Computed values

At the r2SCAN+rVV10 level, C1 Pb1 Si1 Sn1 (space group R3m, #160) (constrained to the GeSiCSn lattice) shows a density of states N(E) averaged over approximately E$_F$ ± 0.2 eV of 0.300 states/eV per atom and an avg. Fermi velocity v$_F$ of 9.688 10⁵ m/s.
At the optB86b-vdW level, Sr2HfSnTe6 (space group P-3m1) (at 3 GPa) shows a density of states N(E) averaged over approximately E$_F$ ± 0.2 eV of 0.490 states/eV per atom.
According to SCAN, Fe2Pt3Ni3 (space group P-4m2) has a density of states N(E) averaged over approximately E$_F$ ± 0.2 eV of 0.557 states/eV per atom, a spin polarization near E$_F$ of -49.54 % and a max. atomic spin moment m$_s$ of 3.436 μ_B.
At the DFT (PBE) level, Ti4ZnGaC2 (space group P-6m2) shows a density of states N(E) averaged over approximately E$_F$ ± 0.2 eV of 0.598 states/eV per atom.
At the DFT (PBEsol) level, Ta (space group Im-3m) shows a density of states N(E) averaged over approximately E$_F$ ± 0.2 eV of 1.305 states/eV per atom, an avg. Fermi velocity v$_F$ of 6.147 10⁵ m/s and a melting temperature of 3025 K. Experiment gives it a melting point of 3290 K (CRC Handbook value).
According to revPBE, tetragonal titanium hydride has a density of states N(E) averaged over approximately E$_F$ ± 0.2 eV of 0.370 states/eV per atom and an avg. Fermi velocity v$_F$ of 2.551 10⁵ m/s.
According to DFT (PBE), F1 Li2 N1 (space group P-6m2, #187) (under 5 GPa) has a density of states N(E) averaged over approximately E$_F$ ± 0.2 eV of 0.100 states/eV per atom.
According to r2SCAN meta-GGA, CdI2-type palladium ditelluride (under 2 GPa) has a density of states N(E) averaged over approximately E$_F$ ± 0.2 eV of 0.463 states/eV per atom, an avg. Fermi velocity v$_F$ of 6.878 10⁵ m/s and a melting temperature of 1027 K. Experimentally, PdTe2 (P-3m1) at ambient pressure has a melting point of 1025 K.
At the DFT (PBEsol) level, dimolybdenum nitride (space group I4$_1$/amd, #141) ((001)-plane biaxial strain: +3%, cell clamped out of plane) shows a density of states N(E) averaged over approximately E$_F$ ± 0.2 eV of 0.726 states/eV per atom, an E(ε) − E(0) of 46.63 meV atom⁻¹ and a mean in-plane stress σ$_∥$ (positive = tensile) of 19.66 GPa.
According to r2SCAN+rVV10, 1T-tantalum diselenide (space group P-3m1, #164) has a density of states N(E) averaged over approximately E$_F$ ± 0.2 eV of 0.518 states/eV per atom and an avg. Fermi velocity v$_F$ of 5.205 10⁵ m/s.
At the DFT (PBE) level, CoPd2Au2Cu (space group Pm) (+2% biaxial strain in the (001) plane, other dimensions held) (remark: doubtful) shows a density of states N(E) averaged over approximately E$_F$ ± 0.2 eV of 0.872 states/eV per atom.
According to DFT (PBEsol), Ge3 Pb1 Si2 (space group P3m1, #156) has a density of states N(E) averaged over approximately E$_F$ ± 0.2 eV of 0.149 states/eV per atom.